Gd(SeO3)Cl [Pnma] | an estimate of Ce³⁺'s light (PBEsol ΔSCF and a learned potential's force constants) | estimated Ce³⁺ Stokes shift 0.19 eV | estimated FWHM of each of the two Ce³⁺ emission bands at 300 K 189 meV
LiSr2O2Cl [R-3m] | an estimate of Ce³⁺'s light (r2SCAN+U ΔSCF and a learned potential's force constants) | estimated Ce³⁺ Stokes shift 1.46 eV | estimated FWHM of each of the two Ce³⁺ emission bands at 300 K 490 meV
Sr2GeO4 [P2_1/c] | an estimate of Ce³⁺'s light (r2SCAN+U ΔSCF and a learned potential's force constants) | estimated Ce³⁺ Stokes shift 0.53 eV | estimated FWHM of each of the two Ce³⁺ emission bands at 300 K 286 meV
Ca2SiSe4 [Pnma] | an estimate of Ce³⁺'s light (PBEsol ΔSCF and a learned potential's force constants) | estimated Ce³⁺ Stokes shift 0.41 eV | estimated FWHM of each of the two Ce³⁺ emission bands at 300 K 246 meV
La9Al5S21 [P6_3] | an estimate of Ce³⁺'s light (r2SCAN+U ΔSCF and a learned potential's force constants) | estimated Ce³⁺ Stokes shift 0.29 eV | estimated FWHM of each of the two Ce³⁺ emission bands at 300 K 210 meV
Cs2NaGdI6 [Fm-3m] | an estimate of Ce³⁺'s light (r2SCAN+U ΔSCF and a learned potential's force constants) | estimated Ce³⁺ Stokes shift 0.08 eV | estimated FWHM of each of the two Ce³⁺ emission bands at 300 K 111 meV
Y2BeO4 [Pnma] | an estimate of Ce³⁺'s light (r2SCAN+U ΔSCF and a learned potential's force constants) | estimated Ce³⁺ Stokes shift 0.29 eV | estimated FWHM of each of the two Ce³⁺ emission bands at 300 K 237 meV
Sr4CaO5 [R-3m] | an estimate of Ce³⁺'s light (r2SCAN+U ΔSCF and a learned potential's force constants) | estimated Ce³⁺ Stokes shift 0.48 eV | estimated FWHM of each of the two Ce³⁺ emission bands at 300 K 288 meV
scheelite-type BaMoO4 [I41/a] | an estimate of Ce³⁺'s light (r2SCAN+U ΔSCF and a learned potential's force constants) | estimated Ce³⁺ Stokes shift 0.51 eV | estimated FWHM of each of the two Ce³⁺ emission bands at 300 K 310 meV
Sr3(BO3)P [P63/mmc] | an estimate of Ce³⁺'s light (r2SCAN+U ΔSCF and a learned potential's force constants) | estimated Ce³⁺ Stokes shift 0.11 eV | estimated FWHM of each of the two Ce³⁺ emission bands at 300 K 132 meV
Y6MgSi2S14 [P3] | an estimate of Ce³⁺'s light (r2SCAN+U ΔSCF and a learned potential's force constants) | estimated Ce³⁺ Stokes shift 0.22 eV | estimated FWHM of each of the two Ce³⁺ emission bands at 300 K 185 meV
SrLaGaO4 [P2_12_12_1] | an estimate of Ce³⁺'s light (r2SCAN+U ΔSCF and a learned potential's force constants) | estimated Ce³⁺ Stokes shift 0.40 eV | estimated FWHM of each of the two Ce³⁺ emission bands at 300 K 253 meV
BaMg(CO3)2 [R-3c] | an estimate of Ce³⁺'s light (r2SCAN+U ΔSCF and a learned potential's force constants) | estimated Ce³⁺ Stokes shift 0.30 eV | estimated FWHM of each of the two Ce³⁺ emission bands at 300 K 214 meV
K2TlGdI6 [C2] | an estimate of Ce³⁺'s light (r2SCAN+U ΔSCF and a learned potential's force constants) | estimated Ce³⁺ Stokes shift 0.08 eV | estimated FWHM of each of the two Ce³⁺ emission bands at 300 K 107 meV
YS2 [C2/m] | an estimate of Ce³⁺'s light (PBEsol ΔSCF and a learned potential's force constants) | estimated Ce³⁺ Stokes shift 0.26 eV | estimated FWHM of each of the two Ce³⁺ emission bands at 300 K 203 meV
double perovskite Ba2LuSbO6 | an estimate of Ce³⁺'s light (r2SCAN+U ΔSCF and a learned potential's force constants) | estimated Ce³⁺ Stokes shift 0.20 eV | estimated FWHM of each of the two Ce³⁺ emission bands at 300 K 188 meV
BaY2O4 [Pnma], site: Ba | an estimate of Ce³⁺'s light (r2SCAN+U ΔSCF and a learned potential's force constants) | estimated Ce³⁺ Stokes shift 0.23 eV | estimated FWHM of each of the two Ce³⁺ emission bands at 300 K 191 meV
Y2Si4CN6 [P2_1/c] | an estimate of Ce³⁺'s light (r2SCAN+U ΔSCF and a learned potential's force constants) | estimated Ce³⁺ Stokes shift 0.32 eV | estimated FWHM of each of the two Ce³⁺ emission bands at 300 K 239 meV
SrGaAlS4 [Fddd] | an estimate of Ce³⁺'s light (r2SCAN+U ΔSCF and a learned potential's force constants) | estimated Ce³⁺ Stokes shift 0.09 eV | estimated FWHM of each of the two Ce³⁺ emission bands at 300 K 119 meV
delta′-SrSiO3 | an estimate of Ce³⁺'s light (r2SCAN+U ΔSCF and a learned potential's force constants) | estimated Ce³⁺ Stokes shift 0.24 eV | estimated FWHM of each of the two Ce³⁺ emission bands at 300 K 195 meV
Sr5Ga6O14 [P21/c] | an estimate of Ce³⁺'s light (PBEsol ΔSCF and a learned potential's force constants) | estimated Ce³⁺ Stokes shift 0.66 eV | estimated FWHM of each of the two Ce³⁺ emission bands at 300 K 328 meV
Sr2Al2SiO7 [Cmm2] | an estimate of Ce³⁺'s light (r2SCAN+U ΔSCF and a learned potential's force constants) | estimated Ce³⁺ Stokes shift 0.16 eV | estimated FWHM of each of the two Ce³⁺ emission bands at 300 K 167 meV
TlSrAsO4 [P2_12_12_1] | an estimate of Ce³⁺'s light (PBEsol ΔSCF and a learned potential's force constants) | estimated Ce³⁺ Stokes shift 0.33 eV | estimated FWHM of each of the two Ce³⁺ emission bands at 300 K 235 meV
La3Zn3Ge2SbO14 [P321] | an estimate of Ce³⁺'s light (r2SCAN+U ΔSCF and a learned potential's force constants) | estimated Ce³⁺ Stokes shift 0.45 eV | estimated FWHM of each of the two Ce³⁺ emission bands at 300 K 282 meV